First-principles data

- UNpSe5 (P4_2mc, tetragonal): GGA-PBE average volume per atom 23.0 Å³ per atom
- MnCrF4 (I4/mcm, tetragonal): r2SCAN+rVV10 average volume per atom 11.6 Å³ per atom
- CoNi7H (F-43m, cubic): r²SCAN average volume per atom 9.6 Å³ per atom
- KNbN2 (Fd-3m, cubic): GGA-PBE average volume per atom 21.9 Å³ per atom
- AcCrO3 (Pm-3m, cubic): r2SCAN+U average volume per atom 12.2 Å³ per atom
- SrHgF4 (Pmc21): r2SCAN+rVV10 average volume per atom 13.6 Å³ per atom
- SrLaO2Cl (Cmcm, orthorhombic): r2SCAN+D3 average volume per atom 21.3 Å³ per atom
- B1 lithium chloride: GGA-PBE average volume per atom 17.1 Å³ per atom; vs expt.: volume = 17.00 Å³/atom (diffraction)
- CsRbPtHg (F-43m, cubic): r²SCAN average volume per atom 35.3 Å³ per atom
- Ba2NdZn6 (Imma, orthorhombic): r²SCAN average volume per atom 24.1 Å³ per atom
- LiCuIn2Te4 (I-4): r2SCAN+rVV10 average volume per atom 31.1 Å³ per atom
- NaYZrS4 (P2/m, monoclinic): r²SCAN average volume per atom 24.2 Å³ per atom